With MACE-MPA-0+D3(BJ) (machine-learned potential), we obtain for AgAlPt₃O₈ (R3m) (remark: without LO-TO splitting) a highest optical phonon frequency at Γ of 629 1/cm.
With DFT (PBE), we obtain for CoAgZn₂ (P4/mmm) (remark: without LO-TO splitting) a highest optical phonon frequency at Γ of 227 1/cm.
With PW91, we obtain for CsCl-type CaCd (remark: without LO-TO splitting) a highest optical phonon frequency at Γ of 164 1/cm.
With MACE-MPA-0 (machine-learned potential), we obtain for AuIn3 (Immm) (remark: without LO-TO splitting) a highest optical phonon frequency at Γ of 121 1/cm.
Calculations on NiGeAs (F4̄3m) with DFT (PBE) (remark: without LO-TO splitting) yield a highest optical phonon frequency at Γ of 180 1/cm.
Calculations on InGaN₂ (P4̄m2) (+5.4% [110]/[001] shear strain) with PET-OMat-S (machine-learned potential) (remark: without LO-TO splitting) yield a highest optical phonon frequency at Γ of 592 1/cm.
Calculations on Sr₄Te₃Se (Pm3̄m) with MACE-MPA-0 (machine-learned potential) (remark: without LO-TO splitting) yield a highest optical phonon frequency at Γ of 128 1/cm.
Calculations on Sr2ZnMoO6 (Fm-3m) (at 2.5 GPa) with DFT (PBE) (remark: without LO-TO splitting) yield a highest optical phonon frequency at Γ of 816 1/cm.
Calculations on NaYAsBr (R3m) (+2% biaxial strain parallel to (0001), zero out-of-plane strain) with PET-OMAD-S (machine-learned potential) (remark: without LO-TO splitting) yield a highest optical phonon frequency at Γ of 196 1/cm.
Calculations on Sn₄GeSe₁₀ (P3̄m1) with MACE-MPA-0+D3(BJ) (machine-learned potential) (remark: without LO-TO splitting) yield a highest optical phonon frequency at Γ of 226 1/cm.
Calculations on TiPtSi (F4̄3m) with DFT (PBEsol) (remark: without LO-TO splitting) yield a highest optical phonon frequency at Γ of 295 1/cm.
With PET-OMat-S (machine-learned potential), we obtain for Li2ScTiRh4 (R-3m) (remark: without LO-TO splitting) a highest optical phonon frequency at Γ of 422 1/cm.
With DFT (PBEsol), we obtain for Cd2SeS (P-4m2) (remark: without LO-TO splitting) a highest optical phonon frequency at Γ of 251 1/cm.
With PET-MAD-S 1.6 (machine-learned potential), we obtain for Ag₂Ga₃Al₃ (P4̄m2) (remark: without LO-TO splitting) a highest optical phonon frequency at Γ of 250 1/cm.
With DFT (PBEsol), we obtain for Cr3Si-type Nb₃Pt (at 8 GPa) (remark: without LO-TO splitting) a highest optical phonon frequency at Γ of 291 1/cm.
Calculations on GeSiO4 (Cmmm) (+3.38% shear strain between [001] and [100]) with r2SCAN meta-GGA (remark: without LO-TO splitting) yield a highest optical phonon frequency at Γ of 908 1/cm.
Calculations on zircon-type ZrSiO₄ with r2SCAN meta-GGA (remark: without LO-TO splitting) yield a highest optical phonon frequency at Γ of 1012 1/cm. In experiments on it, the highest zone-centre phonon is 1008 cm⁻¹ (zircon, tetragonal, Raman spectroscopy).
With GFN1-xTB (tight binding), we obtain for SiC (R-3m) (+1.6% uniaxial strain along [11-20]) (remark: without LO-TO splitting) a highest optical phonon frequency at Γ of 829 1/cm. Experiment gives unstrained SiC (3-layer polytype, F-43m) a highest zone-centre phonon of 795 cm⁻¹ (Raman).
Calculations on NiFeSb (F-43m) with DFT-LDA (remark: not the ground state; without LO-TO splitting) yield a highest optical phonon frequency at Γ of 245 1/cm.
Calculations on Cu₅S₃Se₂ (R3m) with MACE-MPA-0 (machine-learned potential) (remark: without LO-TO splitting) yield a highest optical phonon frequency at Γ of 296 1/cm.
With PET-OMat-S (machine-learned potential), we obtain for Sn₂CGe (P4̄m2) (at 6 GPa) (remark: without LO-TO splitting) a highest optical phonon frequency at Γ of 478 1/cm.
Calculations on MgHgSe₂ (R3m) with DFT (PBE) (remark: without LO-TO splitting) yield a highest optical phonon frequency at Γ of 260 1/cm.
Calculations on CdZn₃O₄ (P3m1) (uniaxially strained by +4.5% along [0001], zero transverse strain) with PET-OMAD-S+D3(BJ) (machine-learned potential) (remark: without LO-TO splitting) yield a highest optical phonon frequency at Γ of 553 1/cm.
Calculations on CuPt-ordered InGaAs₂ with PET-OMat-S (machine-learned potential) (remark: without LO-TO splitting) yield a highest optical phonon frequency at Γ of 232 1/cm.
Calculations on GaBP₂ (P4̄m2) with SevenNet-l3i5 (machine-learned potential) (remark: without LO-TO splitting) yield a highest optical phonon frequency at Γ of 687 1/cm.
Calculations on RuCu (R3̄m) with DFT (PBEsol) (remark: without LO-TO splitting) yield a highest optical phonon frequency at Γ of 273 1/cm.
With DFT (PBE), we obtain for GeSbCl (P3m1) (remark: without LO-TO splitting) a highest optical phonon frequency at Γ of 199 1/cm.
Calculations on Ag3Sb (Pm-3m) with DFT (PBE) (remark: without LO-TO splitting) yield a highest optical phonon frequency at Γ of 128 1/cm.
Calculations on AgLiClBr (P3m1) (ε_biax = +3% in the (101̄0) plane) with PBE+D4 (remark: without LO-TO splitting) yield a highest optical phonon frequency at Γ of 251 1/cm.
With DFT (PBEsol), we obtain for zinc selenide (ZnSe) (ε_biax = -0.5% in the (001) plane) (remark: without LO-TO splitting) a highest optical phonon frequency at Γ of 212 1/cm. When unstrained ZnSe (zincblende, F-43m) is measured, the highest zone-centre phonon is 207 cm⁻¹ (Raman scattering).
With DFT (PBEsol), we obtain for Cd₂STe (P3m1) (ε_biax = +3% in the (0001) plane) (remark: without LO-TO splitting) a highest optical phonon frequency at Γ of 253 1/cm.
With DFT (PBEsol), we obtain for lithium bromide (LiBr) (Fm3̄m) (same cell size and shape as LiCl) (remark: without LO-TO splitting) a highest optical phonon frequency at Γ of 302 1/cm. In the lab, LiBr (NaCl structure, Fm-3m) shows a zone-centre TO phonon of 179 cm⁻¹ (film, 200 K, infrared transmission).